crystal  space group  case  theory  remark  result  experiment
SrNi2Sb2  P-3m1  -  HSE06  -  lowest ω_opt(Γ) (< 0 if imaginary) 47.14 cm⁻¹  -
InGaAl2N4  No. 12  at 12 GPa  r²SCAN  -  lowest ω_opt(Γ) (< 0 if imaginary) 162.1 cm⁻¹  -
ordered In0.8Ga0.2As  No. 44  -  PBEsol  -  lowest ω_opt(Γ) (< 0 if imaginary) 44.46 cm⁻¹  -
Hf2Ti2O  No. 164  on the lattice of Hf2Zr2O  r²SCAN  -  lowest ω_opt(Γ) (< 0 if imaginary) 57.26 cm⁻¹  -
ordered ZnS0.2Te0.8  No. 119  -  PET-OMAD-S (machine-learned potential)  -  lowest ω_opt(Γ) (< 0 if imaginary) 43.62 cm⁻¹; mean κ_lat (T = 300 K) 8.815 W m-1 K-1; in-plane (⊥ c) lattice thermal conductivity at 300 K 10.10 W m-1 K-1; Tr(κL)/3 at 300 K with zero isotopic mass variance 9.090 W m-1 K-1  -
HgCd4STe4  No. 160  +1.6% biaxial strain in the (0001) plane  GAM  -  lowest ω_opt(Γ) (< 0 if imaginary) 17.77 cm⁻¹  -
Sr5CaO6  No. 12  -  PET-MAD-S 1.6 (machine-learned potential)  -  lowest ω_opt(Γ) (< 0 if imaginary) 109.5 cm⁻¹; mean κ_lat (T = 300 K) 5.828 W m-1 K-1; Tr(κL)/3 at 300 K with zero isotopic mass variance 5.840 W m-1 K-1  -
Sc3AlO6  No. 164  -  SevenNet-l3i5 (machine-learned potential)  -  lowest ω_opt(Γ) (< 0 if imaginary) -95.49 cm⁻¹  -
HfZr2S2Se4  No. 156  +0.75% biaxial strain in the (0001) plane  PET-OMAD-S+D3(BJ) (machine-learned potential)  -  lowest ω_opt(Γ) (< 0 if imaginary) 30.39 cm⁻¹  -
Zn2Sn2SSe2Te  No. 25  -  r²SCAN  -  lowest ω_opt(Γ) (< 0 if imaginary) -116.2 cm⁻¹  -
ScRhCuMg  No. 216  -  PBEsol  -  lowest ω_opt(Γ) (< 0 if imaginary) 116.3 cm⁻¹; average distance an electron travels between collisions at 300 K 5.876 nm  -
TaNiCuAl  No. 216  -  EAM (force field)  -  lowest ω_opt(Γ) (< 0 if imaginary) 173.0 cm⁻¹  -
1T-niobium diselenide  No. 164  at 8 GPa  rVV10  -  lowest ω_opt(Γ) (< 0 if imaginary) 154.1 cm⁻¹  -
CdSn2Se2Te  No. 156  -3% biaxial strain in the (0001) plane  PBEsol  -  lowest ω_opt(Γ) (< 0 if imaginary) 61.95 cm⁻¹  -
selenium tetrafluoride (SeF4)  No. 4  at 2 GPa  rVV10  -  lowest ω_opt(Γ) (< 0 if imaginary) 25.96 cm⁻¹  -
LaCoP  No. 109  +1.6% biaxial strain in the (001) plane  r²SCAN  -  lowest ω_opt(Γ) (< 0 if imaginary) 75.22 cm⁻¹  -
SnGeHfO6  No. 149  -  SOGGA11  -  lowest ω_opt(Γ) (< 0 if imaginary) 91.26 cm⁻¹  -
2H-silicon carbide  No. 186  +1.6% biaxial strain in the (11-20) plane  PBEsol  -  lowest ω_opt(Γ) (< 0 if imaginary) 252.6 cm⁻¹; average electronic part of the relative permittivity 7.238; mean long-wavelength refractive index 2.690  unstrained SiC (2H, P63mc): refractive index 2.6686 (at 500 nm); unstrained SiC (P63mc): electronic permittivity 6.84 (along c, long-wavelength limit of Cauchy fit to measured indices)
cobalt diantimonide (CoSb2)  No. 140  -  MACE-MPA-0 (machine-learned potential)  -  lowest ω_opt(Γ) (< 0 if imaginary) 62.29 cm⁻¹  -
8H-ZnS  P63mc  -  r²SCAN  -  lowest ω_opt(Γ) (< 0 if imaginary) 34.00 cm⁻¹  -
Au5Sn  R32  at 10 GPa  HSE06  -  lowest ω_opt(Γ) (< 0 if imaginary) 47.62 cm⁻¹  -
TiCrSe2  P-31m  -  r²SCAN  doubtful: it relaxed to a cell whose proportions differ from the given one's by over 8%  lowest ω_opt(Γ) (< 0 if imaginary) 83.91 cm⁻¹  -
WMo2Cr  F-43m  -0.75% biaxial strain in the (001) plane  BEEF-vdW  -  lowest ω_opt(Γ) (< 0 if imaginary) 180.3 cm⁻¹  -
Rb2YBiTe4  P2/m  -  PBEsol  -  lowest ω_opt(Γ) (< 0 if imaginary) 34.02 cm⁻¹; average electronic part of the relative permittivity 8.519; mean long-wavelength refractive index 2.919  -